Computed values

B2 AlRh (space group Pm$\bar{3}$m) by PET-MAD-S 1.6 (machine-learned potential) → average volume per atom 13 Å3/atom
lonsdaleite-type Sn by PBEsol → average volume per atom 35 Å3/atom; vs lab value: Sn (I41/amd): volume 27.06 Å³/atom (298 K, diffraction)
PbTi2SnO6 (space group P4/mmm) by PBE → average volume per atom 12 Å3/atom
Ta$_{4}$Li$_{2}$O$_{11}$ (space group R$\bar{3}$c) by MACE-MPA-0 (machine-learned potential) → average volume per atom 12 Å3/atom
InCu$_{2}$Ag (space group R$\bar{3}$m), under 4.5 GPa pressure by PBEsol → average volume per atom 15 Å3/atom
Nb2WMoS8 (space group Pmm2), +2% biaxial strain in the (010) plane by r2SCAN+rVV10 → average volume per atom 19 Å3/atom
B1 ZrC, under 10 GPa pressure by PET-MAD-S 1.6 (machine-learned potential) → average volume per atom 13 Å3/atom; vs lab value: ZrC (Fm-3m) at ambient pressure: volume 12.98 Å³/atom (298 K, diffraction)
FeMnBa$_{2}$O$_{6}$ (space group P4/mmm) by PBEsol → average volume per atom 12 Å3/atom
NiRu$_{2}$Mo (space group P$\bar{6}$m2) by r2SCAN → average volume per atom 13 Å3/atom
Cd$_{3}$B$_{2}$Sn$_{3}$C$_{2}$ (space group P$\bar{6}$m2), +0.8% (0001) biaxial strain by PBE → average volume per atom 19 Å3/atom
Ni$_{2}$CoFe$_{3}$ (space group P4/mmm) by PBE → average volume per atom 11 Å3/atom
PdCo$_{4}$Mn$_{5}$ (space group P4/m) by MACE-MPA-0 (machine-learned potential) → average volume per atom 13 Å3/atom